Calculated properties

FLuS [#129]
functional: r2SCAN meta-GGA
lowest ω_opt(Γ) (< 0 if imaginary): 81.74 1/cm
relative permittivity ε_r (electronic contribution, averaged over directions): 5.459
directionally averaged long-wavelength refractive index: 2.336

GaPS₂Se₂ [#5]
functional: N12
directionally averaged hole effective mass (harmonic mean): 0.832 m_e

Al₂In₃P₂Sb₃ [#160]
functional: HSE06 hybrid DFT
theoretical energy gap: 0.3 eV

Pb₃SeTe₅Zn₃ [#8]
functional: HSE06 hybrid DFT
theoretical energy gap: 1.0 eV

WPd₂ intermetallic [#71], +1% biaxial strain parallel to (001)
functional: PET-MAD-S 1.6 (machine-learned potential)
remark: without LO-TO splitting
top zone-centre optical mode: 226 1/cm

AlBIn₂P₄ [#38]
functional: DFT-LDA
theoretical minimum direct band gap: 0.283 eV

sodium nickel oxide (NaNiO₂) [#14]
functional: HSE06 hybrid DFT
theoretical energy gap: 2.1 eV

Al5InAs6 [P-31m], -3% uniaxial strain along [1-100], other dimensions held
functional: DFT (PBEsol)
remark: without LO-TO splitting
top zone-centre optical mode: 328 1/cm

CsBaGaCl6 [P312]
functional: PBEsol+D3(BJ)
electron effective mass m*: 0.76 m_e

Al4NPAs2 [P-42m], -1% biaxial strain in the (001) plane
functional: PET-MAD-S 1.6 (machine-learned potential)
remark: without LO-TO splitting
top zone-centre optical mode: 516 1/cm

Ta2N [P63/mmc], on the lattice of Mo2N
functional: DFT-LDA
theoretical energy gap: 0.0 eV
experiment: unstrained Ta2N (phase not stated): band gap 0 eV (metallic, no gap)

Ag2O3 [Fdd2], -3% biaxial strain in the (100) plane
functional: HSE06 hybrid DFT
cell volume per atom: 12 Å^3/atom
experiment: unstrained Ag2O3 (Fdd2): volume 12.36 Å³/atom (diffraction)

BeBrCl₃Cu₂ [#8], -1.6% biaxial strain parallel to (010)
functional: HSE06 hybrid DFT
length of lattice vector a: 7.715 Å
b: 8.101 Å
cell length c: 6.113 Å
density ρ: 3.529 g/cc
mean nearest-neighbor separation: 2.138 Å
minimum first-shell distance around Be: 2.016 Å

CsLiS [P4/nmm]
functional: DFT (PBEsol)
directionally averaged long-wavelength refractive index: 2.091
linear birefringence (e-ray index minus o-ray index): -0.061

ScTiZn intermetallic [#129]
functional: DFT (PBEsol)
density of states N(E) averaged over approximately E_F ± 0.2 eV: 0.922 states/eV per atom
Hill shear modulus: 46.59 GPa
Hill-averaged Young's modulus: 119.4 GPa
stiffness matrix element C11: 130.8 GPa
stiffness matrix element C12: 58.15 GPa
stiffness matrix element C13: 80.02 GPa

CrB-type YSi [Cmcm], -1.5% biaxial strain in the (100) plane
functional: MACE-MPA-0 (machine-learned potential)
E(ε) − E(0): 4.939 meV per atom
mean in-plane stress σ_∥ (positive = tensile): -2.497 GPa

Mg₂PtCu intermetallic [#65], using the Mg₂PtPd cell parameters
functional: DFT (PBEsol)
remark: doubtful
mean magnitude of the group velocity on the Fermi surface: 8.322 10⁵ m/s

Ge₃S₂Se₂Sn [#160], at 1.5 GPa
functional: DFT (PBEsol)
cell volume per atom: 21 Å^3/atom

τ-manganese aluminum, uniaxial strain ε = -1% along [100]
functional: r2SCAN+rVV10
cell volume per atom: 13 Å^3/atom

rubidium mercury scandium fluoride (RbHgScF₆) [#149]
functional: SOGGA11-X
theoretical energy gap: 7.7 eV

tantalum copper silicide (TaCuSi₂) [#129]
functional: MS-B86bl
ΔH_f: -0.3 eV atom⁻¹

Na2InBiI6 [R3]
functional: r2SCAN meta-GGA
remark: without LO-TO splitting
top zone-centre optical mode: 136 1/cm

I₆PoRb₂ [#87]
functional: DFT (PBEsol)
Hill shear modulus: 4.22 GPa
Hill-averaged Young's modulus: 11.25 GPa
stiffness matrix element C11: 19.35 GPa
stiffness matrix element C12: 4.85 GPa
stiffness matrix element C13: 8.55 GPa

Ni2AuCd [P4/mmm]
functional: PET-MAD-S 1.6 (machine-learned potential)
lowest ω_opt(Γ) (< 0 if imaginary): 93.15 1/cm

Ga3Al5P8 [R3m]
functional: DFT (PBEsol)
lowest ω_opt(Γ) (< 0 if imaginary): 42.88 1/cm
isotropic average of the lattice thermal conductivity tensor at 300 K: 38.39 W/mK
phonon thermal conductivity perpendicular to the c-axis at 300 K: 44.28 W/mK
κ_L along the c axis at 300 K: 26.60 W/mK
mean phonon thermal conductivity κ_ph at 300 K, excluding phonon-isotope scattering: 39.15 W/mK

Fe₂CoPd intermetallic [#12]
functional: EAM (force field)
highest phonon frequency at q = 0 for the cell used in the calculation: 270.1 1/cm

K2Li2Cd2Se3S [C2], on the lattice of Rb2Li2Cd2Se3S
functional: DFT (PBEsol)
lowest ω_opt(Γ) (< 0 if imaginary): 42.80 1/cm
relative permittivity ε_r (electronic contribution, averaged over directions): 5.112
directionally averaged long-wavelength refractive index: 2.261

thallium copper indium chloride (TlCu₂InCl₆) [#148]
functional: r2SCAN meta-GGA
remark: doubtful
directionally averaged hole effective mass (harmonic mean): 5.202 m_e

K2AuBr4 [P4/mmm]
functional: HSEsol
cell volume per atom: 33 Å^3/atom

C₂Hf₄SSi [#187]
functional: DFT (PBEsol)
density of states N(E) averaged over approximately E_F ± 0.2 eV: 0.320 states/eV per atom
Hill shear modulus: 123.9 GPa
Hill-averaged Young's modulus: 302.1 GPa
stiffness matrix element C11: 314.9 GPa
stiffness matrix element C12: 92.14 GPa
stiffness matrix element C13: 117.7 GPa

RuNi₄ intermetallic [#166]
functional: r2SCAN meta-GGA
remark: without LO-TO splitting
top zone-centre optical mode: 285 1/cm

Ba₂SrAg intermetallic [#99]
functional: DFT (PBEsol)
Θ_D (elastic): 136.6 K